Calculated properties

MnBr2 in C2/m, ε_biax = +1.6% in the (001) plane
functional: r2SCAN+rVV10
magnetic moment per atom: 0.00 μB per atom

PdNi3 in Cmmm
functional: r2SCAN
magnetic moment per atom: 0.65 μB per atom
expt.: Ni0.75Pd0.25 (alloy, Fm-3m): saturation moment per atom 0.59 μB

RhRuZn2 in Fm-3m
functional: WC
magnetic moment per atom: 0.21 μB per atom

L21 Ni2MnGa, uniaxial strain ∥ [111]: +1.5%
functional: r2SCAN
magnetic moment per atom: 1.17 μB per atom
expt.: unstrained Ni2MnGa (Fm-3m): saturation moment per atom 1.04 μB

MnCr2S4 in C2/m, uniaxial strain ∥ [010]: -1.2%
functional: revTPSS
magnetic moment per atom: 0.14 μB per atom
expt.: unstrained MnCr2S4 (Fd-3m): saturation moment per atom 0.1857 μB (powder, 4.2 K, magnetisation)

cubic Mn3Ga in Fm-3m, +4.5% uniaxial strain along [110]
functional: PBE
magnetic moment per atom: 0.01 μB per atom
expt.: Mn3Ga (cubic D0_3, Fm-3m): saturation moment per atom 0.133 μB (film, 300 K, on V-buffered MgO, possible atomic disorder)

Cs4Mn2O5 in Cm
functional: r2SCAN
magnetic moment per atom: 0.73 μB per atom

Co4FePt3 in I4/mmm, ε_biax = +3% in the (001) plane
functional: PBEsol
magnetic moment per atom: 1.38 μB per atom

ZnV2P4O14 in P-1
functional: PBE
magnetic moment per atom: 0.19 μB per atom

Ba6MnCo3O12 in C2
functional: PBE+U
magnetic moment per atom: 0.27 μB per atom

Rb2KNiO3 in P21/c
functional: r2SCAN
magnetic moment per atom: 0.00 μB per atom

Co in Fm-3m
functional: LDA
magnetic moment per atom: 1.60 μB per atom
expt.: saturation moment per atom 1.751 μB (β)

VSeTe, free-standing 2D crystal
functional: r2SCAN
magnetic moment per atom: 0.41 μB per atom

MnCoNi6 in C2/m, +1% equibiaxial strain in (001), other strain components zero
functional: PBE
magnetic moment per atom: 1.10 μB per atom

FeCoMnNi in Pmmm
functional: vdW-DF-cx
remark: not the ground state
magnetic moment per atom: 1.03 μB per atom
expt.: FeCoMnNi (fcc, Fm-3m): saturation moment per atom 0.19 μB (as-cast, not at 0 K)

Ti2Cl3I3 in Pm, uniaxial strain ∥ [010]: +2.25%
functional: HSEsol
magnetic moment per atom: 0.00 μB per atom

VMn2Co6Pd3 in R-3m
functional: PBE
magnetic moment per atom: 1.02 μB per atom

Ba2Fe4P3Br3 in Amm2, uniaxial strain ∥ [100]: -3%
functional: PBEsol
magnetic moment per atom: 0.81 μB per atom

CdFeO2 in P4/mmm, using the MgCdO2 cell parameters
functional: LAK
magnetic moment per atom: 1.01 μB per atom

V4AgO10 in Cm
functional: r2SCAN
magnetic moment per atom: 0.07 μB per atom

RuAg in P-6m2
functional: RPBE
magnetic moment per atom: 0.61 μB per atom

MnMoCN in P-6m2, shear strain of +2.25% between the [0001] and [1-100] directions
functional: PBE
magnetic moment per atom: 0.58 μB per atom

Ti3Fe5 in Im-3m, ε_biax = -2% in the (001) plane
functional: PBEsol
magnetic moment per atom: 0.53 μB per atom

TiAg in Pm-3m
functional: MS2
magnetic moment per atom: 0.55 μB per atom